Neutral interstitial As in Al5InAs6 (C2) (48-atom cell, from the pure elements) was studied in TM (remark: doubtful: it includes the strain energy of another functional's geometry), where its defect formation energy equals 2.67 eV.
Within GGA-PBEsol, a neutral Co vacancy in HfCoGe (P4/nmm) (24-atom cell) is found to have a density of states within about 0.4 eV of the Fermi level of 0.695 states/eV per atom.
Within r²SCAN, Ge substituting for As (next to 4 Ga) in InGa2As3 (P31m) (1 in 18) is found to have a calculated widest gap near the Fermi level of 0.413 eV and a calculated gap between filled and empty levels of 0.000 eV.
TiAu2 (I4/mmm) was studied in r2SCAN+D3(BJ)-ATM, where its density of states within about 0.2 eV of the Fermi level equals 0.449 states/eV per atom, its mean Fermi velocity equals 3.352 10⁵ m/s, its spin polarisation near the Fermi level equals 44.38 % and its largest spin moment on one atom equals 0.477 μB.
Within PBEsol+SOC, the Al3Fe4Si(110) surface (P4/mmm) (4.0 Å film) is found to have a surface energy of 2.19 J/m².
S substituting for N in Hf2CN (I41/amd) (1 in 8) was studied in r²SCAN (remark: doubtful), where its substitution energy equals 2.31 eV.
Within HSE, the beta-CrRbCl3(100) surface (12.0 Å film) (remark: not the ground state) is found to have a surface energy of 0.11 J/m².
Within r²SCAN, the Ni2PdCo3(11-20) surface (P-6m2) (5.1 Å film) is found to have a net moment of 1.31 μB per atom.
Within HSE, the ZnAuHf4C2(11-20) surface (P-6m2) (4.9 Å film) (remark: doubtful: it includes the strain energy of another functional's geometry) is found to have a surface energy of 2.22 J/m².
In the lab, FeAl0.5B (alloy, Cmmm) shows a saturation moment per atom of 0.476 μB (2 K, SQUID saturation magnetization). Within r²SCAN, AlFe2B2 (P4/mbm) is found to have a net moment of 0.60 μB per atom.
Within r2SCAN+D3(BJ), a (001)-oriented surface of magnesium titanium trioxide (MgTiO3) (P-1) (10.1 Å film) is found to have an electron affinity of 3.38 eV.
Within MACE-MPA-0 (machine-learned potential), In at the Sn position in SnPd5P (P4/mmm) (1 in 4) is found to have a substitution energy of -0.10 eV.
Au at the Ag position in AgPd2W (P4/mmm) (25% Au) was studied in HISS, where its density of states within about 0.4 eV of the Fermi level equals 0.412 states/eV per atom.
Within GGA-PBEsol, the hexagonal chromium heminitride(10-10) surface (16.3 Å film) is found to have a density of states within about 0.2 eV of the Fermi level of 0.973 states/eV per atom.
The neutral H interstitial in HfGe3O8 (C2/m) (36-atom cell, from the pure elements) was studied in r²SCAN, where its defect formation energy equals 1.69 eV.
Within HSEsol+SOC, Ge2STe (P2_1/m) is found to have a calculated smallest direct gap of 1.106 eV.